First-principles data

LDA gives MgSiO3 (C2/m) a conduction-band effective mass of 0.44 mₑ.
r2SCAN gives fluorite-type cobalt disilicide (#225) (-1.6% isotropic strain within the (001) plane) a cell volume per atom of 12.4 Å3/atom. In experiments on unstrained CoSi2 (Fm-3m), the volume is 12.87 Å³/atom (diffraction).